Simulation summary

Crystal, Symmetry, Case, Method, Remark, Result, observed
Sr2RhCoSi2, P-4m2, -, HSE, -, theoretical band gap 0.00 eV, -
Zn2BeSe2Te, "P3m1, no. 156", +2.25% biaxial strain in the (10-10) plane, GLLB-SC, -, electron effective mass m* 0.14 mₑ, -
BiLaRb2S4, "P2/m, no. 10", at 1 GPa, r²SCAN, -, harmonic mean of the directional hole effective masses 0.701 mₑ; Hill-averaged shear modulus GH 24.73 GPa; Young's modulus (Voigt–Reuss–Hill average) 62.88 GPa; Voigt-Reuss-Hill Poisson ratio ν_VRH 0.271; longitudinal acoustic velocity (polycrystalline average) 4.136 km/s, -
InCuCo4, "F-43m, no. 216", -, GGA-PBEsol, -, ρ 9.249 g/cm^3; nearest-neighbor distance averaged over all atoms 2.489 Å; unit-cell edge length a 6.675 Å; avg. NN distance at the Co site (6 neighbors) 2.360 Å, -
ZnCu2Si2, "C2/m, no. 12", +1% biaxial strain in the (001) plane, r²SCAN, -, "near-Fermi-level density of states (DOS, window half-width ≈ 0.2 eV) 0.292 states/eV per atom; average in-plane normal stress (+ tensile, − compressive) 1.648 GPa", -
Ga2AuRh4Fe, "P4/mmm, no. 123", -1.5% biaxial strain in the (001) plane, r²SCAN, -, "near-Fermi-level density of states (DOS, window half-width ≈ 0.2 eV) 0.562 states/eV per atom; DOS spin polarization near EF -11.03 %; highest spin magnetic moment among all atomic sites 3.354 Bohr magnetons; orbital contribution to the magnetic moment of the most magnetic element 0.057 Bohr magnetons", -
AuCl3, "P2_1/c, no. 14", at 8 GPa, r²SCAN+D3(BJ), -, harmonic mean of the directional hole effective masses 1.028 mₑ, -
InMn5, "Cmmm, no. 65", +2% uniaxial strain along [010], GGA-PBEsol, -, longest center-to-vertex distance in the Mn coordination polyhedron 2.720 Å; mean ε_trans -0.663 %, -
Zr4CrAlN2, P-6m2, -, MACE-MPA-0 (machine-learned potential), -, Hill-averaged shear modulus GH 58.12 GPa; Young's modulus (Voigt–Reuss–Hill average) 144.7 GPa; C11 205.0 GPa; C12 63.78 GPa; C13 46.06 GPa; C33 144.4 GPa, -
InMgB4, "P6/mmm, no. 191", -, GGA-PBEsol, without LO-TO splitting, ω_max(Γ) 756 cm⁻¹, -
AuNa3S2, "R32, no. 155", on the lattice of Ag3AuS2, GGA-PBEsol, doubtful, electron effective mass m* 0.55 mₑ, -
Mg8SSe7, P3m1, -3% biaxial strain in the (0001) plane, GGA-PBEsol, -, "theoretical direct gap Eg,dir 2.518 eV", -
CoAsO4, "Pnc2, no. 30", -, GGA-PBEsol, doubtful: it includes the strain energy of another functional's geometry, ΔHf -1.11 eV/atom, -
CuKRb2Cs2P2, "R-3m, no. 166", -, HSE, -, theoretical band gap 1.40 eV, -
Co3GaC, Pm-3m, -, BLYP, -, volume 11.0 Å3/atom, -
CuAu2, "Fmmm, no. 69", I4/mmm order, rMS-RPBEl, -, "near-Fermi-level density of states (DOS, window half-width ≈ 0.4 eV) 0.287 states/eV per atom", -
ZrS, P-62m, -, HSE, -, theoretical band gap 0.00 eV, "ZrS (NaCl type, Fm-3m): band gap 0 eV (a metal, no gap)"
Lu2CuO4, I4/mmm, -, SevenNet-l3i5 (machine-learned potential), -, B0 160 GPa, -
Ir3Al3Ti2, "R-3m, no. 166", -, GGA-PBEsol, -, "near-Fermi-level density of states (DOS, window half-width ≈ 0.4 eV) 0.469 states/eV per atom; Hill-averaged shear modulus GH 113.1 GPa; Young's modulus (Voigt–Reuss–Hill average) 283.2 GPa; C11 376.3 GPa; C12 103.8 GPa; C13 96.36 GPa", -
RuCr3V2Mn2, "Pmmm, no. 47", -, GGA-PBEsol, doubtful, ΔHf -0.06 eV/atom, -
beta-Lu2Si2O7, -, -, WC, -, theoretical band gap 4.66 eV, "optical gap 7.15 eV (10 K, exciton peak in synchrotron VUV luminescence excitation)"
NiRu3, "P4/mmm, no. 123", -, r²SCAN, -, volume 12.8 Å3/atom, -
InGa4N5, Cm, -, r²SCAN+rVV10, -, electron effective mass m* 0.13 mₑ, -
Ca2Ni6Cu3Ag, Imm2, -, SOGGA, -, volume 14.0 Å3/atom, -